First-principles data

DFT (PBEsol) gives NaBaCdBi (F-43m, no. 216) (remark: doubtful) a hole mass (harmonic mean over directions) of 0.126 m_e.

DFT (LDA) gives CuVF<sub>6</sub> (R-3, no. 148) (remark: doubtful: it includes the strain energy of another functional's geometry) an energy of formation of -2.5 eV per atom.

DD-PBE0 gives C6H8N8O8 (C2/m) (at 4.5 GPa) a calculated smallest direct gap of 2.542 eV.

PBEsol+SOC predicts that CdCoO<sub>2</sub> (P4/nmm, no. 129) (remark: not the ground state) has a density of states within about 0.2 eV of the Fermi level of 0.768 states/eV per atom, a largest spin moment on one atom of 2.570 μB and a largest orbital moment on one atom, in size of 0.248 μB.

DFT (PBEsol) predicts that SrCa<sub>3</sub>Ge<sub>4</sub>O<sub>12</sub> (Pm, no. 6) has a hole mass (harmonic mean over directions) of 1.936 m_e.

PBEsol+D3 predicts that Si<sub>3</sub>Ge<sub>5</sub>O<sub>16</sub> (P1, no. 1) (under an applied pressure of 3 GPa) has a calculated smallest direct gap of 4.075 eV.

DFT (r2SCAN) gives Ga<sub>3</sub>B<sub>3</sub>As<sub>4</sub>Bi<sub>2</sub> (P3m1, no. 156) (remark: doubtful: the result may have an error that comes from the set-up or the analysis) a longest distance from Ga to its first shell of neighbours of 2.454 Å.

r2SCAN+rVV10 predicts that NbW<sub>3</sub>S<sub>7</sub>Se (P3m1, no. 156) (under an applied pressure of 2 GPa) has a density of states within about 0.4 eV of the Fermi level of 0.200 states/eV per atom.

vdW-DF2 gives Nb<sub>3</sub>S<sub>2</sub> (I4/mmm, no. 139) an energy of formation of -0.8 eV per atom.

B1WC predicts that C<sub>2</sub>H<sub>2</sub>N<sub>2</sub>O (Pnma, no. 62) (under an applied pressure of 2 GPa) has a calculated band gap of 5.2 eV.

DFT (PBEsol) gives CoRhNi<sub>4</sub>Zn<sub>2</sub>C<sub>2</sub> (I4/mmm, no. 139) a calculated band gap of 0.0 eV.

TM gives Ca<sub>2</sub>Pd<sub>3</sub>AgIn<sub>4</sub> (P-4m2, no. 115) (remark: doubtful) a density of states within about 0.2 eV of the Fermi level of 0.482 states/eV per atom.

MACE-MPA-0 (machine-learned potential) gives BaCu<sub>2</sub>S<sub>2</sub> (I4/mmm, no. 139) (sheared by +1.8% between the [001] and [100] axes) (remark: without LO-TO splitting) a top optical phonon of 256 cm⁻¹.

WC predicts that InGa<sub>3</sub>P<sub>2</sub>Sb<sub>2</sub> (Cc, no. 9) (remark: doubtful: it includes the strain energy of another functional's geometry) has an energy relative to the Cmm2 order of 5.926 meV/atom.

PBEsol+DMFT gives TiRhCoCu (F-43m, no. 216) a largest lasting moment of a d shell in the paramagnet of 0.431 μB, a largest instantaneous moment of a d shell of 1.570 μB and a mass enhancement of the quasiparticles of 1.441.

hybrid DFT (HSE06) gives Au<sub>2</sub>AlGaSe<sub>4</sub> (I-4, no. 82) an onset of strong absorption (10 per μm) of 2.516 eV, a reflectance at 589 nm of 24.82 %, a refractive index at 589 nm of 2.965, an extinction coefficient at 589 nm of 0.233, a refractive index at 193 nm of 2.364 and an extinction coefficient at 193 nm of 1.409.

DFT (r2SCAN) gives MnFePtNi5 (Amm2) (on the lattice of MnFeCoNi5) a density of states within about 0.2 eV of the Fermi level of 0.435 states/eV per atom, a spin polarisation near the Fermi level of -37.64 %, a shear modulus (Hill average) of 123.1 GPa, a Young's modulus (Hill average) of 320.7 GPa, a largest spin moment on one atom of 3.613 μB and a Poisson's ratio (Hill average) of 0.303.

rVV10 gives AgGaSeTe (R3m) an energy of formation of 0.0 eV per atom.

rev-vdW-DF2 gives InPS (C2/m, no. 12) an energy of formation of -0.3 eV per atom.

r2SCAN+D3(BJ) gives HfZr<sub>3</sub>Se<sub>6</sub>Te<sub>2</sub> (P3m1, no. 156) (under an applied pressure of 4.5 GPa) a lattice constant a of 3.733 Å, a lattice constant c of 23.99 Å, a density of 6.777 g/cm³, a mean distance to the nearest neighbour of 2.685 Å, a shortest distance from Zr to its first shell of neighbours of 2.637 Å and a longest distance from Zr to its first shell of neighbours of 2.867 Å.

DFT (r2SCAN) gives V<sub>7</sub>Rh (I4/mmm, no. 139) (-1% (001) biaxial strain) a strain normal to the (001) plane of 0.919 %.

DFT (PBEsol) gives Ta<sub>3</sub>Co<sub>3</sub>Cu<sub>4</sub> (P3m1, no. 156) an energy of formation of 0.3 eV per atom.

PET-OMat-S (machine-learned potential) predicts that MoTe<sub>2</sub>F (R-3m, no. 166) has an elastic constant C11 of 82.00 GPa, an elastic constant C12 of 21.83 GPa, an elastic constant C13 of 64.25 GPa, an elastic constant C33 of 236.2 GPa and an elastic constant C44 of -15.17 GPa.

DFT (LDA) predicts that Hg<sub>2</sub>SSe (Pmmn, no. 59) (in the unit cell of Cd<sub>2</sub>SSe) (remark: doubtful) has a density of states within about 0.2 eV of the Fermi level of 0.484 states/eV per atom.

hybrid DFT (HSE06) gives Rb2NiBrCl2I (Amm2) (on the lattice of Rb2PdBrCl2I) a calculated band gap of 2.7 eV.

hybrid DFT (HSE06) predicts that β-silver gallate has a calculated band gap of 1.9 eV. Experimentally, it has a band gap of 2.18 eV (β, cristobalite structure).

TASK gives Mg2BeCd3Te6 (P3m1) (-1% biaxial strain in the (0001) plane) a calculated smallest direct gap of 2.401 eV.

DFT (r2SCAN) predicts that GaScO3 (R3m) has a mean electron mass of 0.30 electron masses.

r2SCAN+D3(BJ) predicts that GaSb<sub>3</sub>S<sub>3</sub>Te<sub>3</sub> (Pm, no. 6) (-1% strain applied along the [010] axis) has an energy relative to the unstrained cell of 0.742 meV/atom and a uniaxial stress, positive in tension of -0.853 GPa.

PET-OMat-S (machine-learned potential) gives MnNi<sub>2</sub>P (P4/mmm, no. 123) an elastic constant C44 of 71.10 GPa, a highest zone-centre vibration of the computed cell of 304.0 cm⁻¹, a Poisson's ratio (Hill average) of 0.319, a longitudinal speed of sound in a polycrystal of 5.712 km/s, a transverse speed of sound in a polycrystal of 2.947 km/s and an elastic Debye temperature of 441.2 K.

rVV10 predicts that C<sub>3</sub>H<sub>5</sub>N<sub>9</sub> (P-1, no. 2) (under an applied pressure of 3 GPa) has a volume of 9 Å³ per atom. As measured, C3H5N9 (P-1) at ambient pressure has a volume of 9.92 Å³/atom (150 K, diffraction).

DFT (PBEsol) gives Au<sub>4</sub>NiCd (P4/mmm, no. 123) a density of 16.36 g/cm³, a mean distance to the nearest neighbour of 2.751 Å, a lattice constant a of 2.956 Å, a lattice constant c of 11.14 Å and a mean distance from the Au site to its 12 nearest neighbours of 2.865 Å.